Simulation summary

* cubic SnZnLu (space group F-43m, cubic): LDA density of states within about 0.2 eV of the Fermi level 0.478 states/eV per atom, mean Fermi velocity 6.631 10⁵ m/s, shear modulus (Hill average) 32.12 GPa, Young's modulus (Hill average) 84.62 GPa, elastic constant C11 134.3 GPa, elastic constant C12 48.59 GPa
* hexagonal NbV2HfN4 (space group P-6m2, hexagonal): GGA-PBE density of states within about 0.2 eV of the Fermi level 0.285 states/eV per atom
* trigonal IrRu (space group P-3m1, trigonal): GGA-PBEsol density of states within about 0.2 eV of the Fermi level 0.858 states/eV per atom, mean Fermi velocity 5.330 10⁵ m/s, Drude plasma energy (mean over directions) 7.987 eV, Drude plasma energy (in the basal plane) 8.409 eV, Drude plasma energy (along c) 7.066 eV, resistivity times mean free path, ρλ (mean over directions) 5.167 10⁻¹⁶ Ω m²
* hexagonal HfZrC2 (space group P-6m2, hexagonal): r²SCAN density of states within about 0.2 eV of the Fermi level 0.153 states/eV per atom, mean Fermi velocity 6.272 10⁵ m/s, Drude plasma energy (mean over directions) 4.047 eV, Drude plasma energy (in the basal plane) 3.499 eV, Drude plasma energy (along c) 4.965 eV, resistivity times mean free path, ρλ (mean over directions) 23.02 10⁻¹⁶ Ω m²
* ZrSi2N3 (space group P-3m1): GGA-PBEsol density of states within about 0.2 eV of the Fermi level 0.253 states/eV per atom, shear modulus (Hill average) 165.4 GPa, Young's modulus (Hill average) 406.1 GPa, elastic constant C11 519.4 GPa, elastic constant C12 202.3 GPa, elastic constant C13 89.09 GPa
* tetragonal NbTaHfN3 (space group I4mm, tetragonal): GGA-PBEsol density of states within about 0.2 eV of the Fermi level 0.382 states/eV per atom
* tetragonal Al5Mo3 (space group P4/mmm, tetragonal): r²SCAN density of states within about 0.2 eV of the Fermi level 0.610 states/eV per atom
* fcc Al, uniaxial strain ∥ [110]: -0.5%: revPBE density of states within about 0.2 eV of the Fermi level 0.382 states/eV per atom, mean Fermi velocity 14.93 10⁵ m/s, Drude plasma energy (mean over directions) 12.42 eV, resistivity times mean free path, ρλ (mean over directions) 5.051 10⁻¹⁶ Ω m², energy relative to the unstrained cell 0.251 meV/atom, uniaxial stress, positive in tension -0.773 GPa [measured: unstrained Al (Fm-3m): plasma energy = 14.8 eV, product of resistivity and mean free path = 7.6 10⁻¹⁶ Ω m² (single crystal, by Fuchs' model, residual resistivity against thickness)]
* rutile OsO2, -1.5% equibiaxial strain in (110): r²SCAN density of states within about 0.2 eV of the Fermi level 0.388 states/eV per atom, Drude plasma energy (mean over directions) 3.529 eV, resistivity times mean free path, ρλ (mean over directions) 16.09 10⁻¹⁶ Ω m², energy relative to the unstrained cell 12.41 meV/atom, mean in-plane stress, positive in tension -12.86 GPa
* rock-salt HfC (space group Fm-3m, cubic): LDA density of states within about 0.2 eV of the Fermi level 0.141 states/eV per atom
* Ni3In2S2 (space group R-3m): GGA-PBE density of states within about 0.2 eV of the Fermi level 0.493 states/eV per atom
* RuMo (space group R-3m): GGA-PBEsol density of states within about 0.2 eV of the Fermi level 0.996 states/eV per atom, mean Fermi velocity 5.700 10⁵ m/s
* AgCuAl2 (space group Fm-3m): r²SCAN density of states within about 0.2 eV of the Fermi level 0.354 states/eV per atom, mean Fermi velocity 8.653 10⁵ m/s
* VTaNbC3 (space group I4mm): GGA-PBE density of states within about 0.2 eV of the Fermi level 0.424 states/eV per atom
* AuAgIn (space group F-43m): r²SCAN density of states within about 0.2 eV of the Fermi level 0.374 states/eV per atom, mean Fermi velocity 11.68 10⁵ m/s, Drude plasma energy (mean over directions) 8.209 eV, resistivity times mean free path, ρλ (mean over directions) 9.231 10⁻¹⁶ Ω m²
* tetragonal Pd2CaP2 (space group I4/mmm, tetragonal): GGA-PBEsol density of states within about 0.2 eV of the Fermi level 0.361 states/eV per atom, shear modulus (Hill average) 52.55 GPa, Young's modulus (Hill average) 138.6 GPa, elastic constant C11 198.9 GPa, elastic constant C12 64.27 GPa, elastic constant C13 104.2 GPa
* FeB-type TiSi (space group Pnma, orthorhombic): GGA-PBEsol density of states within about 0.2 eV of the Fermi level 0.298 states/eV per atom
* fluorite-type LaH2, +0.5% equibiaxial strain in (001): GGA-PBEsol density of states within about 0.2 eV of the Fermi level 0.320 states/eV per atom, mean Fermi velocity 5.050 10⁵ m/s, Drude plasma energy (mean over directions) 3.922 eV, Drude plasma energy (in the basal plane) 3.899 eV, Drude plasma energy (along c) 3.968 eV, resistivity times mean free path, ρλ (mean over directions) 16.85 10⁻¹⁶ Ω m² [measured: LaH2 (Fm-3m): plasma energy = 3.88 eV (film, ellipsometry)]
* ZrIr3 (space group Pm-3m), on the lattice of TaIr3: GGA-PBEsol density of states within about 0.2 eV of the Fermi level 0.645 states/eV per atom, mean Fermi velocity 5.521 10⁵ m/s
* tetragonal VZrB2 (space group P4/mmm, tetragonal), in the ZrVC2 lattice: PW91 density of states within about 0.2 eV of the Fermi level 0.338 states/eV per atom, mean Fermi velocity 6.680 10⁵ m/s
* tetragonal Nb2TaTiN4 (space group P4mm, tetragonal), in the HfTaNb2N4 lattice: GGA-PBE density of states within about 0.2 eV of the Fermi level 0.475 states/eV per atom
* L1₂-ordered Pt3Ag: GGA-PBEsol density of states within about 0.2 eV of the Fermi level 0.874 states/eV per atom, mean Fermi velocity 4.034 10⁵ m/s, shear modulus (Hill average) 74.86 GPa, Young's modulus (Hill average) 203.5 GPa, elastic constant C11 307.2 GPa, elastic constant C12 208.3 GPa
* trigonal Al3Cu2 (space group P-3m1, trigonal), -1% equibiaxial strain in (0001): WC density of states within about 0.2 eV of the Fermi level 0.239 states/eV per atom
* β1-NiZn (space group P4/mmm): GGA-PBEsol density of states within about 0.2 eV of the Fermi level 0.295 states/eV per atom, mean Fermi velocity 7.519 10⁵ m/s, Drude plasma energy (mean over directions) 6.389 eV, Drude plasma energy (in the basal plane) 5.483 eV, Drude plasma energy (along c) 7.895 eV, resistivity times mean free path, ρλ (mean over directions) 9.665 10⁻¹⁶ Ω m²